DFT-PBEsol predicts that Ca2OsGaO6 (Fm-3m) (remark: not the ground state) has a magnetic moment of 0.25 μB/atom.

DFT-PBE predicts that Heusler MnNi2Sb (Fm-3m) has a magnetic moment of 0.99 μB/atom. When it is measured, the saturation moment per atom is 0.925 μB (low-temperature magnetization).

DFT-PBE gives HfFe5Sn2Ge2 (Cm) (+1% biaxial strain in the (100) plane) a magnetic moment of 0.85 μB/atom.

DFT-PBEsol gives FeCoPdNi (Pmmm) (-1.5% uniaxial strain along [010]) a magnetic moment of 1.41 μB/atom. Measurements on unstrained Fe0.25Co0.25Ni0.25Pd0.25 (alloy, Fm-3m) find a saturation moment per atom of 1.458 μB (50 K, isothermal magnetization curve).

r²SCAN0 gives NiPS₃ (C2/m, #12) (+1.5% isotropic strain within the (001) plane) a magnetic moment of 0.00 μB/atom.

PBE+U predicts that LiMn₂O₄ (Imma, #74) has a magnetic moment of 1.00 μB/atom.

DFT-PBEsol predicts that Fe₂CoAu (P4/mmm, #123) (-1.5% isotropic strain within the (110) plane) has a magnetic moment of 1.81 μB/atom.

DFT-PBEsol gives Mn₃FeNi₄ (P4/mmm, #123) (+1% isotropic strain within the (001) plane) a magnetic moment of 2.04 μB/atom.

DFT (r2SCAN) gives Mg₃RhFeO₆ (C2/c, #15) a magnetic moment of 0.00 μB/atom.

DFT (r2SCAN) gives Ba₄HfCr₃O₁₂ (Cmmm, #65) a magnetic moment of 0.30 μB/atom.

revPBE predicts that MnFePtNi (Pmmm, #47) (+2% isotropic strain within the (100) plane) (remark: not the ground state) has a magnetic moment of 1.60 μB/atom.

DFT (r2SCAN) gives a 2D form of MnI₂ a magnetic moment of 1.67 μB/atom.

DFT (r2SCAN) predicts that RuWO₅ (P4/nmm, #129) has a magnetic moment of 0.01 μB/atom.

DFT-PBEsol predicts that Gd₂O₃ (P4̄m2, #115) has a magnetic moment of 2.80 μB/atom.

DFT (LDA) gives VCl₃ (R3̄, #148) (+1% isotropic strain within the (0001) plane) (remark: not the ground state) a magnetic moment of 0.00 μB/atom.

DFT (LDA) predicts that CrNbAs₂Cl₂ (P2/m, #10) has a magnetic moment of 0.00 μB/atom.

DFT-PBEsol gives KCeTiO4 (P4/nmm) a magnetic moment of 0.10 μB/atom.

rev-vdW-DF2 gives WVS₄ (P6̄m2, #187) a magnetic moment of 0.12 μB/atom.

DFT (r2SCAN) gives Y₃TiO₆ (P6̄2m, #189) (+2% isotropic strain within the (0001) plane) a magnetic moment of 0.08 μB/atom.

DFT (LDA) gives a 2D form of ZrVSe₂Te₂ (remark: doubtful) a magnetic moment of 0.13 μB/atom.

PBE+U gives NaV₆Au₂O₁₂ (P3̄, #147) a magnetic moment of 0.43 μB/atom.

RPBE predicts that Ta₂CrC₃ (Immm, #71) has a magnetic moment of 0.37 μB/atom.

PW91 gives NiSb (P63/mmc) (on the lattice of PdSb) a magnetic moment of 0.00 μB/atom.

DFT-PBE gives bcc Fe (-2.4% [001] uniaxial strain) a magnetic moment of 2.08 μB/atom. Experimentally, unstrained Fe (bcc, Im-3m) has a saturation moment per atom of 2.2 μB.